First-principles data

Calculations on the (11-20) surface of Ru2CoNi2Al3 [R3m] (8.2 Å film) with hybrid DFT (HSE06) yield a net magnetic moment of 0.53 μB/atom.

Calculations on Ni3Pt2Co [No. 164] with DFT (r2SCAN) yield a net magnetic moment of 0.83 μB/atom.

With hybrid DFT (HSE06), we obtain for Fe13Si2 [No. 12] a net magnetic moment of 2.30 μB/atom.

Calculations on Ca2CrSbO6 [P21/c] with DFT (r2SCAN) yield a net magnetic moment of 0.30 μB/atom. Measurements on Ca2CrSbO6 (P21/c) find a saturation moment per atom of 0.236 μB (powder, 5 K, magnetometry).

Calculations on Co4VTi3 [No. 123] with DFT (r2SCAN) yield a net magnetic moment of 0.60 μB/atom.

With DFT (r2SCAN), we obtain for the (110) surface of Pt3PdNi4 [P4mm] (3.8 Å film) a net magnetic moment of 0.69 μB/atom.

With DFT (r2SCAN), we obtain for the (1 1 0) face of PdCo5 [No. 123] (thickness t = 5.4 Å) a net magnetic moment of 1.65 μB/atom.

Calculations on the (3 1 1) face of L12 Pt3Cr [No. 221] (thickness t = 5.8 Å) with DFT (r2SCAN) yield a net magnetic moment of 0.82 μB/atom.

Calculations on Au3RhMn4Sb4 [No. 215] with BEEF-vdW yield a net magnetic moment of 1.50 μB/atom.

Calculations on Au3Ni4 [No. 139] with r2SCAN+rVV10 yield a net magnetic moment of 0.39 μB/atom.

Calculations on CoCr8 [No. 139] with DFT (r2SCAN) yield a net magnetic moment of 0.36 μB/atom.

Calculations on the (001) surface of MnSe2O5 [C2/c] (7.6 Å film) with DFT (r2SCAN) yield a net magnetic moment of 0.62 μB/atom.

Calculations on a (100)-cut slab of PtCo2Fe (thickness: approx. 7 Å) with HISS yield a net magnetic moment of 1.90 μB/atom.

Calculations on the (10-10) surface of Hf2Mn3Fe [P63/mmc] (8.3 Å film) with DFT (r2SCAN) (remark: doubtful) yield a net magnetic moment of 1.26 μB/atom.

Calculations on ordered NpAs0.5P0.5 [No. 123] with LDA+SOC yield a net magnetic moment of 1.63 μB/atom.

Calculations on the (001) surface of LaCrS3 [Pnma] (6.5 Å film) with DFT (PBEsol) yield a net magnetic moment of 0.60 μB/atom.

Calculations on the (001) surface of PuSb [Fm-3m] (9.2 Å film) with HSEsol yield a net magnetic moment of 2.50 μB/atom.

Calculations on the (100) surface of VCo4Ga3 [I4/mmm] (8.0 Å film) with DFT (r2SCAN) (remark: doubtful) yield a net magnetic moment of 0.40 μB/atom.

Calculations on the (0001) face of CuFeO3 [No. 148] (thickness t = 4.5 Å) with r2SCAN+rVV10 (remark: not the ground state) yield a net magnetic moment of 0.60 μB/atom.

With DFT (r2SCAN), we obtain for the (11-20) face of Al4CoRhRu2 [No. 160] (thickness t = 4.2 Å) a net magnetic moment of 0.31 μB/atom.

Calculations on Pt4Ni3CoFe4 [No. 44] with DFT (r2SCAN) yield a net magnetic moment of 1.52 μB/atom.

With DFT (r2SCAN), we obtain for the (1 1 0) face of GaCoMo [No. 107] (thickness t = 13.7 Å) a net magnetic moment of 0.38 μB/atom.

With DFT (r2SCAN), we obtain for the (10-10) face of Pt5Fe [No. 189] (thickness t = 4.1 Å) a net magnetic moment of 1.08 μB/atom.

With DFT (r2SCAN), we obtain for the (1 0 0) face of MnBaN3 [No. 63] (thickness t = 6.2 Å) (remark: doubtful: the cells may differ in a second way, such as a distortion that only some of them made, so their differences needn't come from the stated change) a net magnetic moment of 0.50 μB/atom.

Calculations on Hg2U [No. 191] with rVV10 yield a net magnetic moment of 1.09 μB/atom.

With hybrid DFT (HSE06), we obtain for the (0 0 1) face of ZnNi4O5 [No. 71] (thickness t = 14.6 Å) (remark: not the ground state) a net magnetic moment of 0.80 μB/atom.

Calculations on the (100) surface of PtNi8 [I4/mmm] (3.7 Å film) with DFT (PBEsol) (remark: doubtful) yield a net magnetic moment of 0.69 μB/atom.

With DFT (r2SCAN), we obtain for the (0 0 1) face of Fe4ScP2 [No. 136] (thickness t = 7.0 Å) a net magnetic moment of 1.54 μB/atom.

With optPBE-vdW, we obtain for the (0 0 1) face of CrZr2N3 [No. 71] (thickness t = 9.3 Å) a net magnetic moment of 0.51 μB/atom.

Calculations on the (1 0 0) face of IrFeCaP2 [No. 119] (thickness t = 3.9 Å) with DFT (PBEsol) (remark: doubtful: the cells may differ in a second way, such as a distortion that only some of them made, so their differences needn't come from the stated change) yield a net magnetic moment of 0.40 μB/atom.

With HLE16, we obtain for MnPbBr4 [No. 10] a net magnetic moment of 0.83 μB/atom.

Calculations on NiCo5V2 [No. 139] with BEEF-vdW (remark: doubtful) yield a net magnetic moment of 0.31 μB/atom.